Simulation summary

compound	symmetry	system	theory	remark	result	lab value
wurtzite GaP	P63mc	+2% biaxial strain in the (10-10) plane	DFT-LDA	without LO-TO splitting	highest optical phonon frequency at Γ 365 cm-1	unstrained GaP (F-43m): highest zone-centre phonon 364.8 cm⁻¹ (far-infrared ellipsometry)
hexagonal Mn3Fe3Cd2	P-6m2, #187	-	PET-OMat-S (machine-learned potential)	-	stiffness matrix element C44 27.97 GPa; Poisson's ratio (Voigt–Reuss–Hill average) 0.324; longitudinal sound speed in the polycrystalline material 3.724 km/s; transverse elastic wave velocity in the polycrystal 1.901 km/s; ΘD (elastic) 258.5 K	-
tetragonal ScBiO2Se	I4mm, #107	-	DFT (PBE)	without LO-TO splitting	highest optical phonon frequency at Γ 494 cm-1	-
orthorhombic TiMo2NbO8	Cmmm, #65	external pressure of 4 GPa	SevenNet-l3i5 (machine-learned potential)	doubtful: it relaxed to a cell whose proportions differ from the given one's by over 8%	cell volume per atom 11.6 Å^3/atom	-
tetragonal Fe2Pt2Co3	I4/mmm, #139	biaxially strained by -1.5% in the (100) plane	DFT (PBE)	-	c-axis lattice parameter 24.84 angstrom; mass per unit volume 12.86 g/cm^3; average nearest-neighbor distance 2.530 angstrom; minimum first-shell distance around Fe 2.581 angstrom; maximum distance from Fe to its first-shell neighbors 2.694 angstrom; strain perpendicular to the (100) plane 1.316 %	-
orthorhombic Nb2MnSi6	C222, #21	-	DFT (PBE)	-	unit cell dimension a 4.632 angstrom; unit-cell parameter b 8.219 angstrom; c-axis lattice parameter 6.537 angstrom; mass per unit volume 5.462 g/cm^3; average nearest-neighbor distance 2.523 angstrom; minimum first-shell distance around Nb 2.559 angstrom	-
WMo	Cmme	-	DFT (PBEsol)	-	maximum distance from W to its first-shell neighbors 2.734 angstrom	-
orthorhombic Ga2AlN3	Imm2, #44	+2% strain applied along the [010] axis	PBEsol+D3	-	computed band gap Eg 2.43 eV	Ga2AlN3 (alloy, P63mc): band gap 4.09 eV (film, photoluminescence peak)
As2Se3	-	two-dimensional (2D) nanosheet, +2.4% in-plane uniaxial strain perpendicular to the shortest lattice vector	DFT (PBE)	-	E_strain 1.031 meV/atom; σ2D (uniaxial, tensile positive) 0.402 N/m	-
YZn3PAs2	P-6m2	-	PBE0@PBE	-	computed minimum vertical band gap 2.216 eV	-
cubic SrClI	F-43m, #216	-	HSE06@PBE	-	computed band gap Eg 5.34 eV	-
monoclinic WNb2VO8	Pm, #6	-	DFT (PBEsol)	-	unit cell dimension a 4.817 angstrom; unit-cell parameter b 2.853 angstrom; c-axis lattice parameter 9.638 angstrom; mass per unit volume 6.877 g/cm^3; average nearest-neighbor distance 1.969 angstrom; conventional-cell β 90.73 °	-
trigonal Cd2SeTe	P3m1, #156	-	rSCAN	doubtful: it includes the strain energy of another functional's geometry	ΔHf -0.63 eV atom⁻¹	-
orthorhombic GeSiO4	Cmmm, #65	-	vdW-DF-C09	-	cell volume per atom 8.8 Å^3/atom	-
hexagonal CdS	P63mc, #186	using the CdSe cell parameters	SCAN	-	computed band gap Eg 1.22 eV	unstrained CdS (P63mc): band gap 2.58 eV (at 1.3 K)
SnSi7C8	P3m1	-	r2SCAN meta-GGA	-	ΔHf -0.14 eV atom⁻¹	-
SnCP2H5I3	Amm2	-	DFT (PBEsol)	doubtful: it includes the strain energy of another functional's geometry	ΔHf 0.01 eV atom⁻¹	-
cubic NiS	Fm-3m, #225	-	PBE+D2	-	electronic DOS in a window of about ±0.2 eV centered on the Fermi energy 0.676 states/eV per atom; Fermi velocity averaged over the Fermi surface 6.880 10⁵ m/s	-
NiCu3	Pmmm	-1.2% biaxial strain in the (001) plane	DFT (PBE)	-	unit cell dimension a 2.519 angstrom; unit-cell parameter b 3.534 angstrom; c-axis lattice parameter 5.170 angstrom; mass per unit volume 8.995 g/cm^3; average nearest-neighbor distance 2.516 angstrom; minimum first-shell distance around Cu 2.515 angstrom	-
monoclinic Cd2Zn8S8TeSe	Pm, #6	-0.75% strain applied along the [100] axis	DFT (PBEsol)	-	cell volume per atom 21.4 Å^3/atom	-
rhombohedral MnPbO3	R3m, #160	using the MnSnO3 cell parameters	DFT (PBEsol)	-	electronic DOS in a window of about ±0.4 eV centered on the Fermi energy 0.220 states/eV per atom; spin polarization P close to the Fermi level 92.63 %; highest spin moment of any atom 2.662 Bohr magnetons	-
HfZrS4	-	two-dimensional (2D) nanosheet, +1% in-plane uniaxial strain perpendicular to the shortest lattice vector	WC+SOC	-	computed band gap Eg 1.09 eV	-
tetragonal La2GaAlO6	P4/mmm, #123	-	DFT (PBEsol)	doubtful	hole eff. mass (directional harmonic avg.) 0.916 m0	-
tetragonal Ba3PbHf2O9	P4/mmm, #123	-	DFT (PBEsol)	-	ΔHf -2.87 eV atom⁻¹	-